Q: What does hybrid DFT (HSE06) give for Bi2GeSe4 (space group R3m) (remark: without spin-orbit coupling)?
A: The theoretical band gap is 0.46 eV.

Task: estimate the DFT-PBEsol result for VIn17Al18P36 (space group #6) (remark: the magnetic order is undecided).
Answer: maximum local moment m_max 1.55 Bohr magnetons, saturation magnetic polarisation J_s 0.01 T and FM stabilisation energy against the most favourable competing order -1 meV per magnetic atom

Task: estimate the DFT (r2SCAN) result for Hf5ZrN4 (space group #12).
Answer: shear modulus G 109 GPa and Young modulus 279 GPa

Q: What does DFT (r2SCAN) give for the (110) surface of quadruple perovskite YCu3Fe4O12 (space group Im-3)?
A: The specific surface energy is 1.10 J m⁻².

Task: estimate the a hydrogen-like model (on r²SCAN+rVV10's band mass) result for a Zn_Ag center in Ag2CdSnSe3S (space group #8) (remark: a hydrogen-like estimate).
Answer: donor level below the CBM (DD-RSH-CAM) 0.01 eV and DD-RSH-CAM depth of the defect's deepest level from the nearer band edge 0.01 eV

Q: What does r²SCAN+rVV10 give for Lu3Pd2Ga9 (space group Immm)?
A: The theoretical density is 9.45 g/cm3, the decomposition energy ΔE_d (compound minus competing phases) is -3 meV/atom, the cohesive energy per atom is 4.23 eV per atom and the electronic DOS g(E_F) is 0.16 per eV per atom.

Task: estimate the DFT (r2SCAN) result for U3Co2Ni4(0 1 0) (space group #63) (slab: large).
Answer: E_ad of H using r²SCAN -0.93 eV, r²SCAN adsorption energy of CO -2.482 eV and ΔE(H*) − ΔE(CO*) computed with r2SCAN 1.55 eV

Q: What does r²SCAN+U+rVV10 give for Li4Ni3Ti5O16(1 0 1) (space group #1) (remark: may be polar)?
A: The specific surface energy is 1.32 J m⁻².

Task: estimate the DFT (r2SCAN) result for V4GaC2 (space group P63/mmc).
Answer: theoretical density 6.24 g/cm3, decomposition energy ΔE_d (compound minus competing phases) -1 meV/atom, cohesive energy per atom 5.83 eV per atom and electronic DOS g(E_F) 0.46 per eV per atom

Measurements on WOF4 (C2/m) find a formation enthalpy of -1500 kJ/mol (alkaline hydrolysis calorimetry).
Q: What does r²SCAN+rVV10 give for WOF4 (space group #79)?
A: The enthalpy of formation is -2.81 eV per atom.

Task: estimate the DFT-PBEsol result for Zn15PtO16 (space group #8).
Answer: maximum local moment m_max 0.63 Bohr magnetons, saturation magnetic polarisation J_s 0.00 T and FM stabilisation energy against the most favourable competing order -21 meV per magnetic atom

Task: estimate the DFT (r2SCAN) result for Li2BrCl (space group #166).
Answer: theoretical density 2.88 g/cm3, decomposition energy ΔE_d (compound minus competing phases) 14 meV/atom and cohesive energy per atom 3.34 eV per atom